Simulation summary

According to PBEsol, WZ InP (-2% biaxial strain in the (0001) plane) has a ΔE vs. the undeformed cell of 10.01 meV per atom and a mean in-plane stress (negative in compression) of -3.026 GPa.

According to HSE06@PBE, Ge6TeSe5 [Cm] (-1.2% uniaxial strain along [001]) (remark: doubtful: the step to a band edge, which was taken from another method's bands, may not hold here) has a theoretical Eg (direct) of 0.305 eV.

At the r²SCAN+rVV10 level, TiVC2 (titanium vanadium carbide) [R-3m] (-3% biaxial strain in the (11-20) plane) shows a mean density of states in a window of roughly ±0.2 eV centred on EF of 0.379 states/eV per atom and a ⟨vF⟩ of 4.417 10⁵ m/s.

At the vdW-DF-C09 level, PdSeTe [P3m1] (remark: doubtful: it includes the strain energy of another functional's geometry) shows an E_f of -0.26 eV per atom.

At the r2SCAN level, Rb3TaO8 (rubidium tantalum oxide) [I-42m] (+1.2% uniaxial strain along [100]) shows a cell volume per atom of 16.9 A^3/atom. When unstrained Rb3TaO8 (I-42m) is measured, the volume is 16.76 Å³/atom (diffraction).

According to PBE, NbP (niobium phosphide) [I41md] (remark: without LO-TO splitting) has a highest Γ-point phonon frequency of 382 cm^-1. In experiments on NbP (I41md), the highest zone-centre phonon is 391 cm⁻¹ (single crystal, Raman at room temperature).

At the r²SCAN+rVV10 level, W3ReS8 (tungsten rhenium sulfide) [P-6m2] (remark: doubtful: it includes the strain energy of another functional's geometry) shows an E_f of -0.81 eV per atom.

At the PBE+D3(BJ) level, beta-In2Se3 [R-3m] shows a min. optical phonon freq. at Γ (imag. as negative) of -55.73 cm^-1.

According to r2SCAN, the Mg-Tl-In compound Mg10TlIn [C2] has a cell volume per atom of 22.5 A^3/atom.

According to vdW-DF-cx, SnGeO3 [C2/m] (-0.75% biaxial strain in the (001) plane) has a cell volume per atom of 13.4 A^3/atom.

According to HSE06, ScInAl2O6 (scandium indium aluminum oxide) [R3] (-1% biaxial strain in the (11-20) plane) has a theoretical E_gap of 5.24 eV.

At the mBJ level, YTaO4 (yttrium tantalum oxide) [P-4m2] shows a theoretical Eg (direct) of 4.213 eV. Experiment gives YTaO4 (C2/c) an optical gap of 5.0 eV (single crystal, absorption edge from Tauc plots of polarized transmittance).

At the SCAN level, zinc-blende AlN shows an E_f of -1.69 eV per atom. Experimentally, AlN (hexagonal, P63mc) has a formation enthalpy of -318 kJ/mol (298 K).

According to PBEsol, L10 NiFe [P4/mmm] (at 20 GPa) has a mean density of states in a window of roughly ±0.2 eV centred on EF of 0.603 states/eV per atom, a ⟨vF⟩ of 4.772 10⁵ m/s, a spin polarisation of the electronic states near the Fermi level of -27.88 % and a maximum local spin moment of 2.518 μ_B. Experimentally, NiFe (alloy, Fm-3m) at ambient pressure has an ordered moment of 2.6 μB (for Fe, neutron diffuse scattering).

At the MEAM (force field) level, fluorite-type PtAl2 (-2% biaxial strain in the (001) plane) shows a min. optical phonon freq. at Γ (imag. as negative) of 167.9 cm^-1.

At the PBE level, ordered Ti0.5Zr0.5O2 [Pmmn] shows a cell volume per atom of 10.9 A^3/atom.

At the PBEsol level, Co2PtSi6 [Immm] shows a largest Si–ligand distance in the first coordination shell of 2.966 Å.

According to PET-MAD-S 1.6 (machine-learned potential), the V-Ag compound V4Ag5 [I4/mmm] has an E_f of 0.23 eV per atom.

At the PBEsol level, ordered Ga0.75Al0.25N [Pm] (+2.4% uniaxial strain along [010], other dimensions held) shows a mh* (harmonic average over directions) of 0.591 mₑ, a ΔE vs. the undeformed cell of 6.687 meV per atom and an axial stress under uniaxial loading (tensile positive) of 8.052 GPa.

According to GFN1-xTB (tight binding), GaB7N8 [Imm2] has an effective mass of electrons of 0.96 mₑ.

At the PBEsol level, Sc2Y2AlN5 [R3m] (+2.25% biaxial strain in the (0001) plane) shows an a-axis length of 3.304 Å, a unit-cell parameter c of 38.86 Å, a volumetric mass density of 4.945 g/cm^3, an average nearest-neighbor distance ⟨dNN⟩ of 2.280 Å, a smallest first-neighbour distance of nitrogen of 2.199 Å and a largest N–ligand distance in the first coordination shell of 2.387 Å.

At the GW (G₀W₀@PBE) level, Sc2InGaO6 [R3] (+1.5% biaxial strain in the (0001) plane) shows a theoretical E_gap of 4.27 eV.

According to PBEsol, Ti3Co3Ge2Si [P-6] (+3% shear strain between [11-20] and [1-100]) has an average nearest-neighbor distance ⟨dNN⟩ of 2.393 Å, a smallest first-neighbour distance of cobalt of 2.274 Å and a largest Co–ligand distance in the first coordination shell of 2.724 Å.

At the WC level, Pb2InNbO6 (lead indium niobium oxide) [P4/mmm] shows a theoretical E_gap of 1.05 eV.

According to LDA, ordered Mg0.5Hg0.5S [P-4m2] has an effective mass of electrons of 0.13 mₑ.

According to PET-OMat-S (machine-learned potential), rock-salt LaSb (+1.5% biaxial strain in the (001) plane, other dimensions held) (remark: without LO-TO splitting) has a highest Γ-point phonon frequency of 111 cm^-1.

According to rigid-ion Morse (force field), clinoenstatite (MgSiO3) [P21/c] (+0.8% biaxial strain in the (010) plane) has a cell volume per atom of 10.8 A^3/atom. Experiment gives unstrained MgSiO3 (P21/c) a volume of 10.41 Å³/atom (diffraction).

According to r²SCAN+rVV10, Ge2VBiS5 [P3m1] has a maximum local spin moment of 1.960 μ_B.

According to LDA, Ge4SSeTe2 [Pm] (+3.38% shear strain between [100] and [010]) (remark: doubtful: the gap is so narrow that the bands may be inverted) has a mh* (harmonic average over directions) of 0.189 mₑ.

According to rSCAN, CoPtNi2Si4 (cobalt platinum nickel silicide) [Pm] (remark: doubtful: it includes the strain energy of another functional's geometry) has an E_f of -0.49 eV per atom.

According to PBEsol, the Cu-Co compound Cu3Co [Fm-3m] (on the lattice of Cu3Al) has a net magnetic moment μ of 0.37 Bohr magnetons per atom.

According to PBEsol, VZnAs [C2] has an E_f of -0.11 eV per atom.